Simulation summary

Crystal & Space group & System & observed & Functional & Result \\
\hline
wurtzite BeO & P63mc & - & band gap = 10.6 eV & HSE & computed bandgap energy 9.6 eV \\
ScGa₅As & Pmm2, no. 25 & - & - & r²SCAN & magnetic moment per atom 0.0 μ_B/atom \\
pyrite cobalt disulfide & - & - & ordered moment = 0.9 μB (pyrite, for Co, 2 K), saturation moment per atom = 0.3033 μB (pyrite, single crystal, magnetometry) & r²SCAN+rVV10 & maximum on-site magnetic moment 1.04 Bohr magnetons; magnetisation μ_0M 0.28 T; Fermi-level spin polarization magnitude 100 %; energy change from FM to the most stable non-FM ordering 73.2 meV per magnetic atom \\
HgAs₂S₄ & C2, no. 5 & - & - & r²SCAN & magnetic moment per atom 0.0 μ_B/atom \\
K₂NiP & Cmcm, no. 63 & double counting: fixed, kelvin: 600 & - & PBEsol+DMFT at 600 K with a fixed double counting & proportion of states on the magnetic ions at the poorer edge of the DMFT band gap, defined as 0 if the gap is absent or set by a broad band 31 % \\
Mn₆SiO₈ & I4̄, no. 82 & - & - & r²SCAN+U & incompressibility 36 GPa \\
LaSc₃InN₅ & Cm, no. 8 & - & - & r²SCAN & magnetic moment per atom 0.0 μ_B/atom \\
CrMoF₇ & P1̄, no. 2 & - & - & r²SCAN+U & computed bandgap energy 2.0 eV \\
Ba₄Sb₂S & I4̄2d, no. 122 & - & - & DD-RSH-CAM with spin-orbit coupling & computed energy by which the lowest direct gap exceeds the band gap with the DD-RSH-CAM functional 0.00 eV \\
TiSnAs₂ & P3̄m1, no. 164 & spin-restricted & - & r²SCAN+rVV10 & mass density 6.43 g/cm3; atomization energy per atom 4.09 eV per atom; DOS at E_F 0.506 per eV per atom \\
Zr₂Cr₃Bi & P2₁/m, no. 11 & double counting: fixed, bands: pbesol, kelvin: 600 & - & PBEsol+DMFT at 600 K with a fixed double counting, paramagnetic & DMFT gap in the paramagnetic phase 0.0 eV; DMFT quasiparticle mass enhancement m*/m_b 2.00; Sommerfeld coefficient γ per formula unit from DMFT 28.4 mJ/(mol K²); largest long-lived local moment along one axis in paramagnetic DMFT 1.52 Bohr magnetons; largest equal-time local moment along one axis in DMFT 2.65 Bohr magnetons \\
Sr₅Sn₂Ge & P2₁/c, no. 14 & - & - & r²SCAN & computed bandgap energy 0.0 eV \\